r2SCAN predicts that Co₂Al in #65 has a N(EF) of 0.32 per eV per atom. r2SCAN predicts that TaW₃B₄ in #25 has an imaginary part of the interband dielectric function at 0.5 eV of 68, an imaginary part of the interband dielectric function at 0.75 eV of 55, an imaginary part of the interband dielectric function at 1 eV of 44, an imaginary part of the interband dielectric function at 1.25 eV of 32, an imaginary part of the interband dielectric function at 1.5 eV of 26 and an imaginary part of the interband dielectric function at 2 eV of 15. r2SCAN+rVV10 gives RbKAgSb in #11 a conduction-band effective mass along b of 0.21 m_e, a me* at 11° from [101̄] of 0.71 m_e and a me* at 6° from [101] of 0.87 m_e. r2SCAN predicts that La₃Rh₇Ir₂ in #166 has a CIELAB lightness L* of 83, a CIELAB red-green coordinate a* of 1, a b* coordinate in CIELAB colour space of 3 and a metric chroma C*ab of 3. r2SCAN predicts that Y₂MnNiGe₄ in #38 has a ρλ along the worst axis of 36.1 ×10⁻¹⁶ Ω m². GW (G₀W₀@r2SCAN) predicts that BaI2·2H2O in C2/c has a calculated direct band gap of 6.03 eV, a quasiparticle weight at the valence band maximum of 0.81, a quasiparticle residue at the bottom of the conduction band of 0.85, a calculated Eg^SOC of 5.79 eV and a calculated minimum direct band gap with spin-orbit coupling of 5.79 eV. r2SCAN gives PbTiSbO6 in P-31c an average volume per atom of 13 Å^3/atom. r2SCAN gives RbBa₂OsO₅ in #71 an E_hull of 14 meV/atom, a cohesive energy per atom of 5.14 eV/atom, a density of 6.80 g/cc and a ΔHf (incl. SOC) of -2.129 eV/atom. r2SCAN predicts that WGeAs in #12 (remark: metallic, and in good metals electrons carry most of the heat) has a B/G of 1.45, a P-wave velocity VP of 5.38 km/s, a transverse elastic wave velocity vt of 3.22 km/s, an average acoustic velocity of 3.56 km/s, a Debye temperature (ΘD) of 414 K and a minimal lattice thermal conductivity (k_min) of 1.0 W/m·K. GW (G₀W₀@r2SCAN) gives Ca3WO6 in P21/c a calculated direct band gap of 5.53 eV, a quasiparticle weight at the valence band maximum of 0.75, a quasiparticle residue at the bottom of the conduction band of 0.80, a calculated Eg^SOC of 5.22 eV and a calculated minimum direct band gap with spin-orbit coupling of 5.44 eV. Experimentally, it has a band gap of 3.6 eV (powder, diffuse reflectance). r2SCAN gives Lu₂Si₂O₇ in #12 a B/G of 2.27, a P-wave velocity VP of 6.38 km/s, a transverse elastic wave velocity vt of 3.36 km/s, an average acoustic velocity of 3.76 km/s, a Debye temperature (ΘD) of 482 K and a minimal lattice thermal conductivity (k_min) of 1.4 W/m·K. r2SCAN+U predicts that Fr₂KV₃F₁₂ in #148 has a V-site μ_spin magnitude (incl. SOC) of 1.51 μ_B and a total spin moment M_spin with spin–orbit coupling (SOC) of 6.00 μB per formula unit.